Simulation summary

Y8GeAs4S3 in R-3m by LDA => electronic density of states near the Fermi level (within about 0.4 eV) 0.242 states/eV per atom
RuIrCu₂Al₈ in C222, orthorhombic, neutral copper on the aluminum site (Cu_Al) (next to 11 Al, 2 Cu and 2 Ru), 36-atom host supercell, chemical potentials taken from the elemental phases by HSE06 (remark: doubtful: it includes the strain energy of another functional's geometry) => defect formation energy 0.98 eV
V₅S₈ in C2/m, monoclinic, substitutional zirconium on the vanadium site (Zr_V) (site 1 of 3), on 1 of 10 sublattice sites by PBEsol (remark: doubtful: the moment doesn't fit the electron count, so bands are partly filled on this k-mesh) => electronic density of states near the Fermi level (within about 0.4 eV) 0.621 states/eV per atom, DOS spin polarization near EF 11.70 %, net μ_spin per cell 1.762 μB, largest local magnetic moment (spin contribution) 1.525 μB
TlSbF₆ in C2/m, monoclinic by HSE12s (remark: doubtful) => electron band mass 0.90 m_e
Ge₃Sb₂Se₃Te₃ in P1, triclinic, neutral vacancy on the tellurium sublattice (V_Te) (next to 6 Sb), 33-atom simulation cell by r²SCAN+rVV10 (remark: doubtful: the average over energy may be far from the value at the Fermi level itself, and can even change the other way) => electronic density of states near the Fermi level (within about 0.4 eV) 0.191 states/eV per atom
Zr2TiIr2RhIn3 in Amm2 by PBEsol => cell volume per atom 17.8 A^3/atom
Zr₂Ti₃C₅ in Immm, orthorhombic, substitutional tantalum on the titanium site (Ta_Ti) (site 2 of 2), on 1 of 15 sublattice sites by r2SCAN => a-axis length 3.175 Å, b-axis length 4.518 Å, c lattice constant 15.89 Å, average nearest-neighbor distance at the 6-coordinate dopant site 2.210 Å, change in average atomic volume 0.320 %
Co₂Al₅ in P6₃/mmc, hexagonal, substitutional ruthenium on the cobalt site (Ru_Co) (12-fold site), on 1 of 8 sublattice sites by LDA => electronic density of states near the Fermi level (within about 0.4 eV) 0.354 states/eV per atom
LaRhGe(010) surface in C2/m, monoclinic, film 8.8 angstroms in thickness by HSE06 => electronic density of states near the Fermi level (within about 0.2 eV) 0.574 states/eV per atom
Ta₃Ni₂(110) surface in I4/mmm, tetragonal, film 8.9 angstroms in thickness by HSEsol => calculated Eg 0.00 eV
Ca₂Au₃Bi in P6/mmm, hexagonal by HSE06 (remark: doubtful) => electronic density of states near the Fermi level (within about 0.4 eV) 0.290 states/eV per atom
MgZnCdS₂Se in Cc, monoclinic by HSE06 => ΔHf -1.06 eV per atom
NaMnO₄ in P2₁/c, monoclinic, neutral vacancy on the manganese sublattice (V_Mn), 24-atom simulation cell by r2SCAN (remark: doubtful: the moment doesn't fit the electron count, so bands are partly filled on this k-mesh) => net μ_spin per cell 4.562 μB, largest local magnetic moment (spin contribution) 0.632 μB
HfTi₂Sb, (001)-oriented film, thickness t ≈ 8 Å (ordered-cell indices), Ta substitution at the outermost Ti sites by HISS => calculated Eg 0.00 eV
Hf₂Ti₂SSe₇ in P3m1, trigonal by rVV10 => elastic tensor component C44 11.91 GPa, VRH Poisson's ratio 0.241
Lu₂Si₂O₇ in C2/m, monoclinic, substitutional copper on the silicon site (Cu_Si), on 1 of 6 sublattice sites by HISS => calculated width of the largest electronic gap close to EF 4.049 eV, calculated E_LUMO − E_HOMO 2.793 eV, net μ_spin per cell 3 μB, largest local magnetic moment (spin contribution) 1.177 μB; vs experiment: undoped Lu2Si2O7 (C2/m): optical gap = 7.15 eV (10 K, exciton peak in synchrotron VUV luminescence excitation)
ilmenite-type CuVO₃ in R3̄, rhombohedral, substitutional antimony on the copper site (Sb_Cu), on 1 of 8 sublattice sites by RS-DDH => net μ_spin per cell 2 μB, largest local magnetic moment (spin contribution) 1.049 μB
TiWB₂ in Amm2, orthorhombic by rVV10 (remark: doubtful: it includes the strain energy of another functional's geometry) => ΔHf -0.71 eV per atom
ScPdP in P6̄2m, hexagonal by r2SCAN => ΔHf -1.33 eV per atom
PtAuAg2 in Pmm2 by vdW-DF3-opt2 => electronic density of states near the Fermi level (within about 0.4 eV) 0.384 states/eV per atom
CsAlH2 in Cmcm, (100) surface, 8.9 Å film by r2SCAN => specific surface energy 0.36 J/m2
Sc₃MnAl₃Si₂ in P31m, trigonal, substitutional germanium on the silicon site (Ge_Si), on 1 of 6 sublattice sites by HSE06 (remark: not the ground state) => electronic density of states near the Fermi level (within about 0.4 eV) 0.410 states/eV per atom, DOS spin polarization near EF -16.20 %, net μ_spin per cell 8.971 μB, largest local magnetic moment (spin contribution) 3.550 μB
Ir₂CoGe₄(001) surface in C2/m, monoclinic, film 11.1 angstroms in thickness by PBEsol+DMFT => maximum long-time d-shell magnetic moment in the paramagnetic phase 0.094 μB, instantaneous d-shell moment (maximum over sites) 1.347 μB, effective mass enhancement 1.066
SrSn₄(110) surface in Cmcm, orthorhombic, film 4.6 angstroms in thickness by HSE06 (remark: doubtful: it includes the strain energy of another functional's geometry) => specific surface energy 0.50 J/m2
Zr₅Pb₃ in P6₃/mcm, hexagonal by r2SCAN => a-axis length 8.622 Å, c lattice constant 5.870 Å; vs experiment: a = 8.529, c = 5.852 Å (diffraction)
TiAu2Al in P4/mmm, (110) surface, 6.5 Å film by MS0 => work function 4.49 eV
TaIr(100) surface in Pmma, orthorhombic, film 13.7 angstroms in thickness by HSE06 => calculated Eg 0.00 eV
Y₂CuTe, (010)-oriented film, roughly 11 angstroms thick, using the ordered phase's crystallographic axes by vdW-DF => work function 3.91 eV
La3CuAl3Si2 in P31m by HSE06 => electronic density of states near the Fermi level (within about 0.4 eV) 0.365 states/eV per atom
Ba₈Ir₄AlGa₃ in R3m, rhombohedral by HSE12s => electronic density of states near the Fermi level (within about 0.4 eV) 0.825 states/eV per atom, alloy formation enthalpy from the R3m parent compounds Ba₂IrAl and Ba₂IrGa -0.595 meV atom⁻¹
CaOCl in C2/m, monoclinic, two-dimensional crystal, 1L by r²SCAN+D3(BJ)-ATM => ΔHf -2.46 eV per atom
LaCu2InO4 in P-3m1, (11-20) surface, 3.6 Å film by PBEsol => E_vac − E_CBM 3.18 eV